Calculated properties

[LDA+U] H2CuSO5 in No. 2: magnetic moment = 0.11 Bohr magnetons per atom
[vdW-DF-cx] Sb2Se2Te in No. 160, 2D form, 2L (remark: doubtful): IP = 5.57 eV
[r2SCAN+rVV10] PbCdSeTe in No. 160, (11-20) facet, 6.4 Å slab: IP = 5.14 eV
[DFT-PBE] AuCu3Sn4 in C2/m: lattice parameter a = 12.74 angstrom, lattice parameter b = 4.271 angstrom, lattice parameter c = 7.358 angstrom
[DFT (LDA)] Cu3Al in No. 59, (100) facet, 8.3 Å slab: N(E) within ~0.2 eV of E_F = 0.380 states/eV per atom
[BLYP] Cu2ZnSnSe2S2 in No. 1 (remark: doubtful: it includes the strain energy of another functional's geometry): alloy formation enthalpy from the I-4 parent compounds Cu2ZnSnS4 and Cu2ZnSnSe4 = 4.322 meV atom⁻¹
[PBE+D3(BJ)] PtS2 in No. 164, 2D form, 2L: mean nearest-neighbour (NN) spacing = 2.388 angstrom, thickness between the outermost atoms = 7.259 angstrom, average spacing between neighboring layers = 4.798 angstrom
[DFT-PBEsol] TiNbC2 in No. 166, (11-20) facet, 6.2 Å slab: work function = 3.98 eV
[DFT-PBE] Cd2MnS3 in No. 156, In atom occupying a Cd lattice site (site 2 of 2), with 12.5% indium (remark: not the ground state; doubtful: the moment doesn't fit the electron count, so bands are partly filled on this k-mesh): net spin magnetization integrated over the cell = 19.22 Bohr magnetons, largest local magnetic moment (spin contribution) = 4.106 Bohr magnetons
[HSE06@PBE] corundum-type In2O3 in R-3c: calculated energy band gap = 2.64 eV [observed: optical gap = 3.7 eV (corundum (α))]
[r2SCAN+D3(BJ)] BN, sheet: IP = 6.04 eV
[DFT-r2SCAN] cubic ReO3, W atom occupying a Re lattice site, 1-in-8 replacement: N(E) within ~0.4 eV of E_F = 0.239 states/eV per atom
[r2SCAN+D4] InGaN2 in P3m1, (11-20) surface, 5.0 Å film: conduction band minimum below the vacuum level = 4.55 eV
[DFT-PBE] HfN in No. 194: N(E) within ~0.2 eV of E_F = 0.263 states/eV per atom
[SevenNet-l3i5 (machine-learned potential)] α-Ti3C2Si, Ge atom occupying a Si lattice site, 1-in-8 replacement: substitution energy = -0.10 eV
[DFT-PBEsol] CeCu2SiGe in No. 107, Ni atom occupying a Cu lattice site, with 25% nickel: lattice parameter a = 4.050 angstrom, lattice parameter c = 9.783 angstrom, ⟨d_NN⟩ (dopant site, 4-fold coordination) = 2.342 angstrom, volume change per atom = -1.453 %
[r2SCAN+D3(BJ)] AlCl3 in C2/m, sheet, 2 layers: mean nearest-neighbour (NN) spacing = 2.318 angstrom, thickness between the outermost atoms = 8.477 angstrom
[rev-vdW-DF2] 1T'-MoTe2: V/N = 25.5 A^3/atom [observed: MoTe2 (P63/mmc): volume = 24.96 Å³/atom (diffraction)]
[DFT-r2SCAN] Hf2PtNiGe2 in No. 160: calculated largest gap near E_F = 0.888 eV, calculated occupied-unoccupied gap = 0.888 eV
[DFT-PBEsol] ScPdSb in No. 44, Cu atom occupying a Pd lattice site, 1 in every 8, with +0.75% equibiaxial strain parallel to (110) in the ordered crystal's frame (remark: doubtful): net spin magnetization integrated over the cell = 0.265 Bohr magnetons, largest local magnetic moment (spin contribution) = 0.016 Bohr magnetons
[DFT-HSE06] HfTiO4 in No. 7, (010) facet, 9.4 Å slab: IP = 8.69 eV
[DFT (LDA)] ZnGePAs in R3m, neutral P vacancy, 28-atom cell, from the pure elements (remark: doubtful: it includes the strain energy of another functional's geometry): E_f = 1.50 eV
[HSE06@PBE] alpha-cristobalite SiO2 in No. 92, (001) facet, 8.6 Å slab: calculated energy band gap = 5.64 eV [observed: bulk SiO2 (amorphous, fused silica): band gap = 9.0 eV (298 K)]
[HSEsol] BiSeI in No. 62, (010) facet, 6.3 Å slab: conduction band minimum below the vacuum level = 4.03 eV [observed: BiSeI (Pnma): electron affinity = 4.1 eV (film, UPS ionisation energy minus the measured optical gap)]